formula & symmetry & case & theory & remark & result & lab value \\
\hline
HfTi3O8 & Immm & +1.5% uniaxial strain along [010] & DFT (r2SCAN) & - & hole effective mass mh* harmonically averaged over directions 3.076 m0 & - \\
Ga5AlN6 & P31m & - & DFT (r2SCAN) & - & hole effective mass mh* harmonically averaged over directions 0.478 m0 & - \\
Ag2YAuCl6 & Fm-3m & - & DFT-PBE & - & formation energy per atom -0.8 eV atom⁻¹ & - \\
CsTiSSe & Pmm2 & - & DFT (LDA) & - & unit-cell parameter a 3.914 Å; cell parameter along the b axis 4.077 Å; cell length c 7.796 Å; density ρ 3.895 g/cc; average distance from each atom to its closest neighbor 2.570 Å & - \\
HfZrSn2S8 & C2/m & - & MACE-MPA-0+D3(BJ) (machine-learned potential) & - & cell volume per atom 23 Å3/atom & - \\
ZrTiSi4 & F222 & -1.6% biaxial strain in the (010) plane & DFT (r2SCAN) & - & unit-cell parameter a 4.871 Å; cell parameter along the b axis 8.524 Å; cell length c 8.633 Å; density ρ 4.659 g/cc; average distance from each atom to its closest neighbor 2.560 Å; minimum distance from Si to its nearest neighbors 2.539 Å & - \\
Ag3Cu3N2 & P-4m2 & +1.5% uniaxial strain along [110], other dimensions held & DFT (LDA) & - & me* 0.61 m0 & - \\
Zr3Mo2N5 & R-3m & - & SCAN & - & theoretical energy gap 0.0 eV & - \\
AgAuTe & Cmcm & -3% uniaxial strain along [001] & PET-OMat-S+D3(BJ) (machine-learned potential) & doubtful: it relaxed to a cell whose proportions differ from the given one's by over 8% & strain energy Es 0.692 meV atom⁻¹; uniaxial tensile stress (negative in compression) -0.360 GPa & - \\
YScInN3 & Pm & - & HSEsol & - & theoretical direct gap Eg,dir 2.327 eV & - \\
rock-salt ScN & Fm-3m & - & DFT-PBE & without LO-TO splitting & highest Γ-point phonon frequency 283 1/cm & ScN (Fm-3m): highest zone-centre phonon 340.7 cm⁻¹ (film, spectroscopic ellipsometry) \\
B3P2As & I-4m2 & +1% uniaxial strain along [100] & r2SCAN+D3(BJ) & - & me* 0.32 m0 & - \\
anatase-type ZrO2 & - & - & DFT-PBE & doubtful: it includes the strain energy of another functional's geometry & energy difference ΔE with respect to the P42/nmc phase -29.19 meV atom⁻¹ & - \\
Ca2PbO4 & Pbam & - & PBE0@PBE & - & theoretical direct gap Eg,dir 3.727 eV & - \\
CsRbCr2F10 & P21 & - & PBE+U & - & formation energy per atom -2.9 eV atom⁻¹ & - \\
GeSb2Te4 & - & sheet & DFT-PBE & doubtful & electron affinity (EA) 4.2 eV & - \\